Computed values

PBE+D3(BJ) gives a sheet of Si an average two-dimensional elastic modulus E_2D of 71.48 N/m.
SevenNet-0 (machine-learned potential) gives Mg2OsH6 (Fm-3m) (+1% biaxial strain in the (111) plane) (remark: without LO-TO splitting) a highest Γ-point phonon frequency of 2443 cm⁻¹.
EAM (force field) predicts that rhombohedral Ni3Fe (R-3m, rhombohedral) has a V/N of 11 Å3/atom. Experimentally, Ni3Fe (Pm-3m) has a volume of 11.14 Å³/atom (diffraction).
PBEsol gives rhombohedral WNbCSi (R3m, rhombohedral) (+2.4% biaxial strain in the (0001) plane) a density of electronic states g(E) within roughly 0.2 eV on either side of the Fermi level of 0.742 states/eV per atom, a Fermi velocity averaged over the Fermi surface of 3.951 10⁵ m/s, a strain energy of 8.870 meV/atom and an average of the two in-plane principal stresses (tension taken as positive) of 4.585 GPa.
WC gives a 2D slab of MoReS4 a density of electronic states g(E) within roughly 0.2 eV on either side of the Fermi level of 0.606 states/eV per atom.
r2SCAN predicts that LiFeHf2O6 (Amm2) (remark: not the ground state; doubtful) has a c lattice constant of 6.112 Å.
AM05 gives orthorhombic BaSrRu2O6 (Imm2, orthorhombic) (+1% biaxial strain in the (001) plane) a calculated bandgap energy of 0.0 eV.
r2SCAN gives hexagonal Y2STe2 (P-6m2, hexagonal) an effective mass of electrons of 0.81 mₑ.
PET-OMat-S (machine-learned potential) predicts that LiPSe2 (Cc) has a shear modulus (VRH average) of 14.97 GPa, a Young's modulus E in the Hill approximation of 34.79 GPa, a Poisson's ratio (Voigt–Reuss–Hill average) of 0.162, a speed of sound (longitudinal, polycrystalline) of 3.166 km s⁻¹, a speed of sound (shear waves, polycrystal) of 2.011 km s⁻¹ and a θ_D^el of 235.1 K.
r2SCAN predicts that tetragonal Sn2SSe (P4/mmm, tetragonal) (-0.8% uniaxial strain along [100]) has a V/N of 26 Å3/atom.
r2SCAN gives Ta2Nb3As5 (C2/m) a V/N of 19 Å3/atom.
MACE-MPA-0+D3(BJ) (machine-learned potential) gives orthorhombic Sn2CO6 (C222, orthorhombic) (remark: doubtful: it relaxed to a cell whose proportions differ from the given one's by over 8%) a V/N of 17 Å3/atom.
rev-vdW-DF2 predicts that trigonal GeBi2Sb2Te7 (P-3m1, trigonal) (-2.4% biaxial strain in the (0001) plane) has an a-axis length of 4.242 Å, a c lattice constant of 24.40 Å, a D_calc of 7.106 g/cm^3, an avg. NN distance r_NN of 3.034 Å, a shortest Bi nearest-neighbour distance of 3.054 Å and a largest Bi–ligand distance in the first coordination shell of 3.237 Å.
LDA gives cubic barium chloride (-1.5% uniaxial strain along [001]) (remark: doubtful) an effective mass of electrons of 0.83 mₑ.
MACE-MPA-0+D3(BJ) (machine-learned potential) gives trigonal SnCSi2O8 (P3, trigonal) a formation energy of -2.1 eV per atom.
PET-MAD-S 1.6 (machine-learned potential) predicts that zinc-blende AlP (F-43m) has a V/N of 21 Å3/atom.
r2SCAN gives orthorhombic Pb4SnS5 (Immm, orthorhombic) (+4.5% shear strain between [100] and [001]) a calculated bandgap energy of 0.3 eV. In experiments on unstrained Pb0.8Sn0.2S (alloy, Pnma), the band gap is 1.22 eV (295 K, diffuse reflectance).
rev-vdW-DF2 predicts that cubic C (carbon) (Fd-3m, cubic) has a shear modulus (VRH average) of 518.7 GPa, a Young's modulus E in the Hill approximation of 1109 GPa, an elastic modulus C11 of 1048 GPa, an elastic modulus C12 of 120.3 GPa and an elastic modulus C44 of 559.0 GPa. Experiment gives it a shear modulus of 530 GPa (diamond), a Young's modulus of 1000 GPa (diamond, type IIa), a C11 of 1079 GPa (diamond, single crystal, 298 K), a C12 of 125.2 GPa (cubic, 298 K) and a C44 of 577.4 GPa (diamond, single crystal, Brillouin scattering).
PBE gives cubic RbO4Cl (F-43m, cubic) a lowest ω_opt(Γ) (< 0 if imaginary) of -54.89 cm⁻¹.
PBE gives cubic InAuPdSb (F-43m, cubic) a density of electronic states g(E) within roughly 0.2 eV on either side of the Fermi level of 0.790 states/eV per atom and a Fermi velocity averaged over the Fermi surface of 5.087 10⁵ m/s.
PBEsol gives monoclinic Ge3SnO8 (C2/m, monoclinic) a calculated bandgap energy of 1.2 eV.
PBEsol+D3(BJ) predicts that tetragonal SiSe2 (silicon diselenide) (I-42d, tetragonal) (remark: doubtful: it includes the strain energy of another functional's geometry) has a ΔE (vs. Ibam phase) of -36.56 meV/atom.
PBE+D3 gives tetragonal CuHgCl4 (P-4m2, tetragonal) (remark: doubtful: the run may have ended in a false, metastable or unconverged electronic or spin state) a net magnetic moment μ of 0.0 μB/atom.
PBE+U gives tetragonal CsK2MnF7 (P4/mbm, tetragonal) a net magnetic moment μ of 0.3 μB/atom.
LDA predicts that CeRuPO (P4/nmm) (at 5 GPa) (remark: doubtful: the average over energy may be far from the value at the Fermi level itself, and can even change the other way) has a density of electronic states g(E) within roughly 0.2 eV on either side of the Fermi level of 1.031 states/eV per atom and a spin polarisation in the vicinity of the Fermi level of 35.89 %.
HSE06@PBE gives orthorhombic Ge4SSe3 (Pmc2_1, orthorhombic) (-3% uniaxial strain along [100]) a calculated bandgap energy of 1.3 eV. As measured, GeS0.25Se0.75 (alloy, Pnma) has a band gap of 1.27 eV (nanostructure, diffuse reflectance).
HSE06@PBE gives a 2D slab of MoS2 (molybdenum(IV) sulfide) (+1.2% biaxial strain in its plane) an electron affinity of 4.1 eV.
PET-OMat-S (machine-learned potential) gives hexagonal MnFeP (P-62m) a lowest ω_opt(Γ) (< 0 if imaginary) of 159.3 cm⁻¹.
WC gives tetragonal Li2BiVO6 (P4/m, tetragonal) (remark: doubtful) a density of electronic states g(E) within roughly 0.2 eV on either side of the Fermi level of 0.127 states/eV per atom.
PBEsol predicts that monoclinic TaNb7C4N4 (C2, monoclinic) (+1.6% biaxial strain in the (001) plane) has a calculated bandgap energy of 0.0 eV.
PBE predicts that tetragonal HfZr3O8 (P-4m2, tetragonal) (-1.5% biaxial strain in the (001) plane) (remark: doubtful) has an orientationally averaged effective hole mass (harmonic average) of 1.242 mₑ.
r2SCAN gives monoclinic GeC3O8 (C2, monoclinic) an effective mass of electrons of 0.87 mₑ.